Simulation summary

According to HSE06, MoNi5 [P-62m] has a volume of 11.1 Å³ per atom.
According to r²SCAN, Ge4SnSSe4 [R3m] (uniaxial ε_[1-100] = +2.25%, ε_⊥ = 0) has an avg. NN distance r_NN of 2.643 Å, a shortest Se–X distance (X in the first shell) of 2.633 Å and a largest Se–ligand distance in the first coordination shell of 3.221 Å.
At the PET-MAD-S 1.6 (machine-learned potential) level, AlK3P2 [Ibam] (biaxially strained by +0.8% in the (001) plane) shows a volume of 29.3 Å³ per atom. When unstrained AlK3P2 (P-1) is measured, the volume is 29.67 Å³/atom (diffraction).
According to PBEsol, MgLuNO [P4/mmm] (biaxially strained by +3% in the (110) plane) has a strain energy per atom of 23.28 meV per atom and an avg. in-plane stress (+ = tension) of 9.822 GPa.